Crystal & Space group & Case & Theory & Remark & Result & observed \\
\hline
Sc$_4$In$_3$N$_7$ & C2/m & - & r²SCAN+D3(BJ) & - & enthalpy of formation -1.3 eV atom⁻¹ & - \\
GaN & P63/mmc & - & GGA-PBEsol & doubtful: it includes the strain energy of another functional's geometry & E − E$_{WZ}$ 573.3 meV/atom & - \\
LuRu$_3$B$_2$ & P6/mmm & -1.5% biaxial strain in the (0001) plane & r2SCAN meta-GGA & - & strain perpendicular to the (0001) plane 1.022 % & - \\
ordered Ge$_{1.5}$Si$_{1.5}$N$_4$ & Pm & - & PBE+D3(BJ) & - & CBM effective mass 0.40 mₑ & - \\
TaSi & Cmmm & - & GGA-PBEsol & - & incompressibility 193 GPa & - \\
Sr2Cu2SiGe & Pmm2 & - & GGA-PBE & - & N(E) within ~0.2 eV of E$_F$ 0.577 states/eV per atom & - \\
AlCu & Pm-3m & - & GGA-PBEsol & - & N(E) within ~0.2 eV of E$_F$ 0.342 states/eV per atom; mean Fermi velocity ⟨v$_F$⟩ 9.045 10⁵ m/s & - \\
Cr$_3$SnP & P$\bar{4}$2$_1$m & - & DFT-LDA & doubtful: it includes the strain energy of another functional's geometry & enthalpy of formation 0.2 eV atom⁻¹ & - \\
Ti$_2$P$_4$S & P$\bar{6}$m2 & - & LAK & doubtful: it includes the strain energy of another functional's geometry & enthalpy of formation -0.1 eV atom⁻¹ & - \\
Y$_2$TaNbO$_8$ & C2 & +1.5% uniaxial strain along [001] & GGA-PBEsol & - & volume per atom 12 A^3/atom & - \\
In$_2$Al$_2$PAs$_3$ & Pmm2 & - & AM05 & - & calculated direct gap E$_g$,dir 1.069 eV & - \\
Y$_2$ScBN$_4$ & Cm & - & GGA-PBEsol & - & calculated E$_g$ 1.7 eV & - \\
Co$_7$Ge$_4$ & P$\bar{6}$m2 & +1% biaxial strain in the (0001) plane & DFT-LDA & - & strain perpendicular to the (0001) plane -0.743 % & - \\
Hf$_2$N$_2$O & P2$_1$/m & - & r2SCAN meta-GGA & - & ρ 10.82 g/cm^3; average nearest-neighbor distance ⟨d$_{NN}$⟩ 2.057 Å; lattice parameter a 4.243 Å; cell length b 3.419 Å; cell parameter along the c axis 8.628 Å; ∠(a, c) of the conventional cell 100.4 deg & - \\
WC-type TaN & - & - & GGA-PBEsol & - & volume per atom 11 A^3/atom & volume 10.78 Å³/atom (diffraction) \\
CsAgMgSe2 & P-4m2 & on the lattice of CsKMgSe2 & HSE06@PBE & - & calculated direct gap E$_g$,dir 1.338 eV & - \\
InGaN2 & P3m1 & - & GGA-PBEsol & - & lattice parameter a 3.354 Å; cell parameter along the c axis 5.500 Å; ρ 6.589 g/cm^3; average nearest-neighbor distance ⟨d$_{NN}$⟩ 1.994 Å & - \\
Pb$_2$TiSnO$_6$ & Pmm2 & - & GGA-PBEsol & - & lattice parameter a 3.994 Å; cell length b 7.933 Å; cell parameter along the c axis 4.138 Å; ρ 8.575 g/cm^3; average nearest-neighbor distance ⟨d$_{NN}$⟩ 2.047 Å & - \\
ZnSe & R3m & +0.5% biaxial strain in the (0001) plane & Stillinger-Weber (force field) & - & strain energy per atom 0.396 meV/atom; mean in-plane normal stress in the tension-positive convention 0.560 GPa & - \\
CrMnTe$_2$ & R3m & - & BLYP & doubtful: the average over energy may be far from the value at the Fermi level itself, and can even change the other way & spin polarization around the Fermi energy 98.21 % & - \\
δ′-NbN & P6$_3$/mmc & started as NiAs type & GGA-PBE & - & enthalpy of formation -1.0 eV atom⁻¹ & NbN (phase not stated): formation enthalpy -246.7 kJ/mol (298 K) \\
Li$_7$TaO$_6$ & R3 & +1.5% uniaxial strain along [1-100], other dimensions held & GGA-PBEsol & - & hole eff. mass (directional harmonic avg.) 1.138 mₑ; strain energy per atom 0.748 meV/atom; longitudinal stress in uniaxial tension (+) or compression (−) 2.367 GPa & - \\
rock-salt BaO & - & - & rigid-ion Morse (force field) & - & incompressibility 57 GPa & bulk modulus 66.2 GPa (halite, 298 K, isothermal, K' fixed at 5.7) \\
rock-salt CsBr & Fm-3m & - & HSE06@PBE & - & calculated E$_g$ 5.4 eV & CsBr (Pm-3m): band gap 7.3 eV \\